Calculated properties

1. Ta in Im-3m, at 8 GPa: spline MEAM (force field) average volume per atom 17.6 Å³/atom [experiment: Ta (Im-3m) at ambient pressure: volume = 18.06 Å³/atom (diffraction)]
2. AlBNSb in P6̄m2, constrained to the AlBNAs lattice: PBE+D3(BJ) average nearest-neighbor distance ⟨d_NN⟩ 1.881 Å, average distance from the Sb site to its 3 nearest neighbors 1.881 Å
3. Ta₃WC₂ in P3m1: DFT (PBEsol) average volume per atom 13.3 Å³/atom
4. ZnSc2TiO6 in R3: DFT-LDA enthalpy of formation -3.35 eV per atom
5. Li₄SrTe₂Br₂ in P4/mmm: SevenNet-0+D3(BJ) (machine-learned potential) elastic constant C44 5.75 GPa
6. Au₂Ag₃Pd₃In₂ in Pm, ordered, space group Pm, 58% unlike pairs: DFT (PBEsol) mass per unit volume 12.38 g/cc, average nearest-neighbor distance ⟨d_NN⟩ 2.774 Å, lattice parameter along the a axis 5.074 Å, b-axis length 2.982 Å, lattice parameter c 11.35 Å, lattice parameter β (conventional cell) 98.42 degrees
7. TaNO in C2/m, -1.6% uniaxial strain along [001]: DFT (PBEsol) computed band gap E_g 2.21 eV [experiment: unstrained TaNO (C2/m): band gap = 2.03 eV (powder, optical)]
8. TiTaGe₂ in Cmmm, at a pressure of 5 GPa: r2SCAN meta-GGA average volume per atom 15.8 Å³/atom
9. rock-salt NbC in Fm-3m, +2.25% biaxial strain in the (001) plane, other dimensions held: PET-OMat-S (machine-learned potential) energy relative to the unstrained structure 23.56 meV/atom, average in-plane stress (σ_xx + σ_yy)/2 (tensile > 0) 13.90 GPa
10. AgCu₃Ni₂Sn₂ in Amm2: DFT-LDA computed band gap E_g 0.00 eV
11. Ni₃Si in Pm3̄m: MS2 (remark: doubtful) density of states within about 0.2 eV of the Fermi energy 0.497 states/eV per atom
12. ordered Sn₀.₆₂₅Ge₀.₃₇₅O in Cm: rVV10 average volume per atom 17.3 Å³/atom
13. ScInGa₂N₄ in Pm, +1.5% [100] uniaxial strain: MACE-MPA-0 (machine-learned potential) energy relative to the unstrained structure 1.652 meV/atom, axial stress under uniaxial loading (tensile positive) 2.667 GPa
14. CSi₇ in P3m1: PET-OMat-S (machine-learned potential) average volume per atom 17.8 Å³/atom
15. LuIn₂Si in P4/mmm: PW91 computed band gap E_g 0.00 eV
16. WNb₂C₃ in P3̄m1: DFT (PBE) lattice parameter along the a axis 3.145 Å, lattice parameter c 7.695 Å, mass per unit volume 10.22 g/cc, average nearest-neighbor distance ⟨d_NN⟩ 2.212 Å, minimum distance from Nb to its nearest neighbors 2.230 Å, largest Nb–ligand distance in the first coordination shell 2.245 Å
17. SnZnSi₂O₆ in C2/c: rSCAN (remark: doubtful) electron band mass 1.17 m₀
18. InGa4AlP6 in R3, +2% biaxial strain in the (0001) plane: DFT (PBEsol) energy relative to the unstrained structure 9.190 meV/atom, average in-plane stress (σ_xx + σ_yy)/2 (tensile > 0) 3.422 GPa
19. AuCu₃Sn₄ in C2, (001)-plane biaxial strain: +0.5%: r2SCAN meta-GGA lattice parameter along the a axis 11.16 Å, b-axis length 7.332 Å, lattice parameter c 8.375 Å, mass per unit volume 9.035 g/cc, average nearest-neighbor distance ⟨d_NN⟩ 2.611 Å, minimum distance from Au to its nearest neighbors 2.631 Å
20. RuNbMo₂O₁₀ in P4mm: DFT (PBE) enthalpy of formation -1.89 eV per atom
21. layered hexagonal AlN, initial space group P63/mmc: PBE+D3(BJ) average volume per atom 9.7 Å³/atom [experiment: AlN (P63mc): volume = 10.43 Å³/atom (diffraction)]
22. ordered Ga₀.₅Al₀.₅Bi in R3m, constrained to the GaAlSb₂ lattice: PBE+D3 computed band gap E_g 0.00 eV
23. B₃NPAs in P3m1: DFT (PBE) computed E_g^dir 0.320 eV
24. ζ′-Au₅Sn, +1% [112̄0] uniaxial strain: DFT (PBE) density of states within about 0.2 eV of the Fermi energy 0.288 states/eV per atom, energy relative to the unstrained structure 0.235 meV/atom, axial stress under uniaxial loading (tensile positive) 0.477 GPa